{"compound": "barium iridium arsenide (BaIrAs2)", "space_group": "No. 63", "system": "(131) surface", "method": "PBEsol", "surface energy [J/m²]": 0.76}
{"compound": "intermetallic Pd5Pb3", "space_group": "No. 15", "system": "(31-1) surface", "method": "r²SCAN", "surface energy [J/m²]": 0.88}
{"compound": "sodium tantalum nitride (NaTaN2)", "space_group": "No. 92", "method": "r²SCAN", "average volume per atom [Å^3/atom]": 15.8}
{"compound": "silver titanium sulfide (Ag3Ti4S8)", "space_group": "No. 160", "method": "r²SCAN", "density [g/cm³]": 4.40, "formation energy with respect to competing phases [meV atom⁻¹]": 47, "crystal binding energy relative to isolated atoms [eV per atom]": 4.55}
{"compound": "intermetallic TaPd6Al", "space_group": "No. 194", "system": "(10-10) surface", "method": "r²SCAN", "work function φ [eV]": 4.63}
{"compound": "cesium niobium oxide (CsNb2O4)", "space_group": "No. 25", "system": "compare: mixture", "method": "LDA against the same mixture relaxed again", "energy above the competing phase assemblage in the local-density approximation [meV atom⁻¹]": -42}
{"compound": "sodium oxide (Na2O2)", "space_group": "No. 142", "method": "r²SCAN", "average volume per atom [Å^3/atom]": 13.0, "expt.": "Na2O2 (P-62m): volume 12.48 Å³/atom (diffraction)"}
{"compound": "barium tungsten oxide (Ba3W2O9)", "space_group": "No. 167", "system": "(01-12) surface", "method": "G0W0 from r2SCAN, with the vacuum from r2SCAN", "electron affinity χ at the G_0W_0 level [eV]": 1.81, "IP (G0W0, most stable surface) [eV]": 7.45}
{"compound": "palladium ruthenium telluride (Pd5RuTe4)", "space_group": "No. 5", "method": "r²SCAN", "density [g/cm³]": 8.92, "crystal binding energy relative to isolated atoms [eV per atom]": 3.88, "N(EF) [per eV per atom]": 0.505}
{"compound": "Ag2TiAl", "space_group": "P2/m", "method": "r²SCAN", "computed energy gap [eV]": 0.00}
{"compound": "Lu2Sc4ReN8", "space_group": "C2/m", "method": "r²SCAN", "density [g/cm³]": 7.47, "formation energy with respect to competing phases [meV atom⁻¹]": 97, "crystal binding energy relative to isolated atoms [eV per atom]": 6.34, "N(EF) [per eV per atom]": 0.25}
{"compound": "beta-Zn3(PO4)2", "method": "HSEsol", "formation enthalpy [eV per atom]": -2.12, "expt.": "Zn3(PO4)2 (phase not stated): formation enthalpy -2892 kJ/mol (298 K)"}
{"compound": "IrPt", "space_group": "C2/m", "method": "r²SCAN", "average volume per atom [Å^3/atom]": 14.7}
{"compound": "Zn3AsTe2", "space_group": "P1", "system": "(001) surface", "method": "r2SCAN+rVV10", "surface energy [J/m²]": 0.39}
{"compound": "SrCaBiTaO6", "space_group": "R3", "method": "r²SCAN", "G [GPa]": 46, "E [GPa]": 121}
{"compound": "cesium molybdenum oxide (Cs2Mo3O10)", "space_group": "No. 15", "method": "r²SCAN", "G [GPa]": 8, "E [GPa]": 22}
{"compound": "As4O6", "space_group": "No. 217", "method": "HSE06", "computed minimum direct band gap [eV]": 4.35, "expt.": "As4O6 (monoclinic, P21/c): band gap 4.0 eV"}
{"compound": "PbMgTeO6", "space_group": "No. 150", "method": "r²SCAN", "G [GPa]": 72, "E [GPa]": 184}
{"compound": "silver iridium telluride (AgIrTe4)", "space_group": "No. 10", "method": "r2SCAN+rVV10", "bulk modulus K [GPa]": 45}
{"compound": "cadmium gallium lead arsenide (CdGa24PbAs26)", "space_group": "No. 146", "method": "r2SCANh", "computed energy gap [eV]": 1.06}
{"compound": "ordered Sr0.75Ca0.25O", "space_group": "No. 221", "method": "G0W0 from r2SCAN", "computed G0W0 band gap [eV]": 5.79}
{"compound": "InGaO3 II", "method": "a learned potential, on slabs that it relaxed and DFT didn't", "area-weighted surface energy of the Wulff shape (MLIP-relaxed slabs, no DFT relaxation) [J/m²]": 1.52, "area fraction of the dominant facet family in the Wulff shape (MLIP-relaxed slabs, no DFT relaxation) [%]": 48, "Wulff shape flatness (MLIP-relaxed slabs, no DFT relaxation)": 1, "Wulff shape elongation (MLIP-relaxed slabs, no DFT relaxation)": 1.31, "equilibrium morphology sphericity (slabs optimised by ML potential, not by DFT)": 0.94}
{"compound": "magnesium oxide (MgO)", "space_group": "No. 194", "system": "(10-11) surface", "method": "r²SCAN", "remark": "may be polar", "surface energy [J/m²]": 2.01, "expt.": "MgO (Fm-3m): mean surface energy 1 J/m² (298 K, in vacuum)"}
{"compound": "intermetallic Ir15Ga16", "space_group": "No. 65", "system": "(110) surface", "method": "r²SCAN", "surface energy [J/m²]": 1.54}
{"compound": "Sr4ON", "space_group": "No. 10", "system": "(001) surface", "method": "r²SCAN", "remark": "on (001), next to Sr", "Ea(NH3* dissociation, r2SCAN) [eV]": 0.61, "transition-state energy ETS for dissociative adsorption of NH3 (r²SCAN) [eV]": -0.19, "r2SCAN dissociative adsorption energy of NH3 (adjacent fragments) [eV]": -2.25}
{"compound": "potassium gallium selenide (KGaSe2)", "space_group": "No. 15", "method": "r²SCAN", "density [g/cm³]": 3.87, "formation energy with respect to competing phases [meV atom⁻¹]": -92, "crystal binding energy relative to isolated atoms [eV per atom]": 3.33}
{"compound": "MgZn2TeSe2", "space_group": "No. 36", "method": "HSE06", "computed minimum direct band gap [eV]": 2.82, "computed band gap in the presence of spin-orbit coupling [eV]": 2.62}
{"compound": "strontium zinc hafnium oxide (Sr2ZnHfO5)", "space_group": "No. 46", "method": "r²SCAN", "bulk modulus K [GPa]": 120}
{"compound": "Zr9C6As4", "space_group": "No. 166", "method": "r²SCAN", "G [GPa]": 118, "E [GPa]": 290}
{"compound": "Ta2BSb", "space_group": "No. 63", "system": "(010) surface, slab: large", "method": "RPBE", "DFT-RPBE COOH adsorption energy [eV]": 0.43, "DFT-RPBE HCOO adsorption energy [eV]": -0.13, "ΔE_COOH* − ΔE_HCOO* calculated with RPBE [eV]": 0.56}
{"compound": "CuHg2AlSe4", "space_group": "I-4", "method": "r2SCAN+rVV10", "net magnetization [μB/atom]": 0.00}
{"compound": "ZnIn2SiP4", "space_group": "No. 121", "method": "r2SCAN+rVV10", "average volume per atom [Å^3/atom]": 22.0}